## ordered AlP₀.₅As₀.₅ (R3m), (11-20) face, 7.9 Å thick
DFT (PBEsol) results
mean nearest-neighbour distance: 2.365 Å
slab thickness between the outermost nuclei: 6.582 Å
shortest interatomic distance: 2.327 Å

## C15 Ir₂Y, neutral Ir vacancy defect, simulation box of 24 atoms
DFT (PBEsol) results
DOS within ~0.4 eV of E_F: 0.723 states/eV per atom

## MoSi2-type AlAu₂ (I4/mmm), (001) face, 4.4 Å thick
DFT (PBEsol) results
surface energy per unit area: 1.34 J m⁻²

## LiH (Fm-3m), (110) surface, 18.3 Å film
DFT (PBEsol) results
ionization potential (IP): 4.23 eV

## MoHfSi (Pnma), (010) face, 5.2 Å thick
PET-OMat-S (machine-learned potential) results
surface energy per unit area: 2.57 J m⁻²

## Pd5NiTe6 (P-3m1), Bi substituting for Te (site 2 of 3), 16.7% Bi
DFT (LDA) results
DOS within ~0.4 eV of E_F: 0.560 states/eV per atom

## GeCSi₁₀ (Cm)
GFN1-xTB (tight binding) results
modulus of rigidity (Hill average): 46.53 GPa
modulus of elasticity (Hill average): 118.5 GPa
max. Γ phonon freq. (computed cell): 570.3 cm-1
energy of mixing ΔE_mix (reference states: GeSi₅ and CSi₅, both in space group C2/m): 3.561 meV atom⁻¹
Hill-averaged Poisson ratio: 0.274
empirical-model Hv: 7.027 GPa

## Al₂Ga₂InAs₂P₃ (Cm)
GFN1-xTB (tight binding) results
modulus of rigidity (Hill average): 32.80 GPa
modulus of elasticity (Hill average): 84.73 GPa
max. Γ phonon freq. (computed cell): 415.9 cm-1
Hill-averaged Poisson ratio: 0.291
empirical-model Hv: 4.953 GPa
longitudinal sound velocity v_l (polycrystalline): 5.258 km/s

## rutile tin dioxide, (100) face, 9.5 Å thick
DFT (r2SCAN) results
computed smallest direct gap: 2.106 eV
measured: bulk SnO2 (rutile, P42/mnm): band gap 3.5 eV

## Nb₂TaC₃ (P-3m1), Ti dopant on a Nb site, 1 out of 8
DFT (r2SCAN) results
DOS within ~0.4 eV of E_F: 0.333 states/eV per atom

## SnMg₂GeO₆ (R3), neutral Ge vacancy defect, simulation box of 40 atoms
DFT (LDA) results
cell spin magnetic moment: 4 μB
highest spin magnetic moment among all atomic sites: 0.531 μB

## In₂SiGeO₇ (Cm)
r²SCAN+D3(BJ) results
computed band gap: 3.15 eV

## IrRu (R-3m)
DFT (PBEsol) results
cell parameter a: 2.684 Å
unit-cell parameter c: 13.18 Å
density: 17.77 g/cc
mean nearest-neighbour distance: 2.684 Å
shortest interatomic distance: 2.684 Å

## AlScLa₂O₆ (R-3), (11-20) face, 8.3 Å thick
DFT (r2SCAN) results
remark: doubtful: it includes the strain energy of another functional's geometry
surface energy per unit area: 1.26 J m⁻²

## WS2, sheet
DFT (PBE) results
ionization potential (IP): 5.69 eV

## GaAuLi₂ (F-43m)
DFT (r2SCAN) results
average volume per atom: 14.6 Å³ per atom
measured: volume 14.81 Å³/atom (diffraction)

## wurtzite cadmium sulphide, As dopant on a S site, 1 out of 24
MACE-MPA-0 (machine-learned potential) results
substitutional energy: 1.45 eV

## ordered AlAs₀.₂₅P₀.₇₅ (P-43m)
PET-MAD-S 1.6 (machine-learned potential) results
longitudinal sound velocity v_l (polycrystalline): 7.086 km/s
speed of sound (shear waves, polycrystal): 4.076 km/s
elastic Debye temperature θ_D: 487.8 K

## Al₄PAs₂Sb (R3m)
DFT (PBEsol) results
average volume per atom: 23.8 Å³ per atom

## CsCl-type LiAg (Pm-3m), (110) surface, 9.0 Å film
DFT (r2SCAN) results
remark: doubtful
DOS within ~0.2 eV of E_F: 0.305 states/eV per atom

## SnCd₆Sb (P4/mmm), Pb dopant on a Cd site (next to 8 Cd and 2 Sb), 16.7% Pb doping
DFT (r2SCAN) results
mean dopant-site bond length (CN = 10): 3.276 Å

## Mg₂PBr (R3m), (11-20) face, 16.9 Å thick
PBE+D3(BJ) results
E_vac − E_CBM: 4.18 eV

## ordered GeS₀.₅Se₀.₅ (P2₁/m), isolated sheet, 3 ML
DFT (LDA) results
remark: doubtful
electron band mass: 0.31 m0

## NbB (niobium monoboride), (001) surface slab, ≈8-Å-thick layer
DFT (PBE) results
remark: doubtful
DOS within ~0.2 eV of E_F: 0.293 states/eV per atom